DFT results

vdW-DF3-opt2 predicts that HfZn2O4 (space group C2/m, No. 12) has a theoretical band gap of 2.74 eV.

MS2 predicts that ScTe (space group P63/mmc, No. 194) (external pressure of 4.5 GPa) has a theoretical band gap of 0.00 eV.

HSE06 gives GaAl3As3Sb (space group P3m1) a theoretical band gap of 0.90 eV.

GW (G0W0 from r2SCAN) predicts that CuLi4AsBrCl (space group Imm2, No. 44) has a theoretical band gap of 2.14 eV.

HSE06 gives Sc2Ag2S3Se (space group C2, No. 5) (biaxially strained by -2% in the (001) plane) a theoretical band gap of 2.66 eV.

HSE06 predicts that Y2SbSe (space group R-3m, No. 166) (cell parameters taken from Sc2SbSe) has a theoretical band gap of 0.00 eV.

GW (G0W0 from r2SCAN) gives CsCl2 (space group C2/m, No. 12) (cell parameters taken from CsBr2) a theoretical band gap of 5.49 eV.

AM05 predicts that Mn2YGeSi (space group I4mm, No. 107) has a theoretical band gap of 0.00 eV.

PBEsol predicts that RbSbO2 (space group C2/c, No. 15) (cell parameters taken from CsSbO2) has a theoretical band gap of 2.22 eV.

r2SCAN+SOC gives WZrHf2N4 (space group Pmm2, No. 25) a theoretical band gap of 0.00 eV.

evGW@r2SCAN gives ZnCd2S2Te (space group Imm2, No. 44) a theoretical band gap of 1.74 eV.

HSE06 gives Ba4N2FCl (space group R-3m, No. 166) a theoretical band gap of 1.95 eV.

HSE06 predicts that zincblende ZnTe (biaxially strained by +0.75% in the (111) plane) has a theoretical band gap of 2.13 eV. Experiment gives unstrained ZnTe (F-43m) a band gap of 2.26 eV.

WC predicts that Hf2N (space group I41/amd, No. 141) has a theoretical band gap of 0.00 eV.

HSE06 gives Ga3Tl2P3S3 (space group Pm, No. 6) a theoretical band gap of 1.50 eV.

AM05 predicts that Al4GaInP2As4 (space group Cm, No. 8) (biaxially strained by +3% in the (100) plane) has a theoretical band gap of 0.99 eV.

OFR2 gives Co3Ni2Cu (space group P4/mmm, No. 123) (cell parameters taken from PtNi2Co3) a theoretical band gap of 0.00 eV.

HSE06 gives Ga5P2As3 (space group C2, No. 5) (cell parameters taken from In5P2As3) a theoretical band gap of 0.00 eV. As measured, unstrained GaAs0.6P0.4 (alloy, F-43m) has a band gap of 1.91 eV (300 K).

LDA predicts that Sc3Rb2KTe6 (space group Cm, No. 8) has a theoretical band gap of 0.68 eV.

HSE06 gives MnPdLaGe2 (space group I-4m2, No. 119) (external pressure of 5 GPa) a theoretical band gap of 0.00 eV.

HSE06 predicts that CoGa2 (space group P4/mmm) (+2% biaxial strain in the (110) plane, other dimensions held) has a theoretical band gap of 0.00 eV.

HISS gives Ti3S2Se2Te2 (space group P3m1, No. 156) a theoretical band gap of 0.00 eV.

r2SCAN+SOC gives Zn2TiHf (space group P4mm, No. 99) (cell parameters taken from HfTiAg2) a theoretical band gap of 0.00 eV.

HSEsol gives GaRhRuHf (space group F-43m, No. 216) a theoretical band gap of 0.00 eV.

DD-r2SCANH predicts that GaAl4P4As (space group Imm2, No. 44) has a theoretical band gap of 2.44 eV.

DD-RSH-CAM gives LuBiO3 (space group R3c, No. 161) a theoretical band gap of 5.05 eV.

HSE06 gives CuTi2Zr3 (space group P4/mmm, No. 123) a theoretical band gap of 0.00 eV.

HSE06 predicts that In2NAs (space group P3m1, No. 156) has a theoretical band gap of 0.00 eV.

WC predicts that Mg3Cd3Se2Te4 (space group P3m1) (+1% biaxial strain in the (0001) plane) has a theoretical band gap of 0.87 eV.

optB86b-vdW gives SnAu4Pd (space group C2/m, No. 12) (biaxially strained by +1.5% in the (010) plane) a theoretical band gap of 0.00 eV.

r2SCAN+SOC gives Co4NiNb (space group F-43m, No. 216) a theoretical band gap of 0.00 eV.

HSE06 predicts that ZrHfGe2Sb2 (space group Imma, No. 74) has a theoretical band gap of 0.00 eV.